{"compound": "Na₆GeTe", "space_group": "P6̄m2", "method": "PBE", "heat of formation [eV per atom]": -0.34}
{"compound": "Zr₆MnTe₂", "space_group": "P6̄2m", "system": "(101̄0) biaxial strain, ε = +1.5%", "method": "PBE", "c-axis lattice parameter [Å]": 3.692, "crystal density [g cm⁻³]": 7.271, "⟨dNN⟩ [Å]": 2.836, "shortest center-to-vertex distance in the Zr coordination polyhedron [Å]": 2.629, "maximum first-shell Zr–neighbour separation r_max [Å]": 3.692, "out-of-plane strain normal to (101̄0) [%]": -1.323}
{"compound": "fluorite silicon dioxide", "system": "at 8 GPa", "method": "PBE+D3", "calculated smallest valence-to-conduction band gap at the same k-point [eV]": 2.038, "measured": "SiO2 (P42/mnm) at ambient pressure: optical gap = 8.75 eV (single crystal, 290 K, optical absorption threshold)"}
{"compound": "Zr2GeSiO8", "space_group": "Pmmm", "method": "LDA", "remark": "doubtful: it includes the strain energy of another functional's geometry", "heat of formation [eV per atom]": -2.96}
{"compound": "SnPt₂S₆", "space_group": "P3̄m1", "method": "PBE+D3(BJ)", "lowest zone-centre optic mode frequency (negative when imaginary) [cm^-1]": 30.20}
{"compound": "Hf₃Ag", "space_group": "Pm3̄m", "method": "PBEsol", "remark": "doubtful", "average band velocity magnitude at EF [10⁵ m/s]": 2.424}
{"compound": "Ti₃Al₄", "space_group": "C2/m", "method": "PBEsol", "average first-shell bond length around the Ti site [Å]": 2.808}
{"compound": "AlGa₂N₃", "space_group": "Cmc2₁", "system": "ε_[010] = +2.4%, uniaxial", "method": "PBEsol", "cell parameter a [Å]": 9.404, "unit cell dimension b [Å]": 5.596, "c-axis lattice parameter [Å]": 5.105, "crystal density [g cm⁻³]": 5.154, "⟨dNN⟩ [Å]": 1.915, "shortest center-to-vertex distance in the N coordination polyhedron [Å]": 1.894}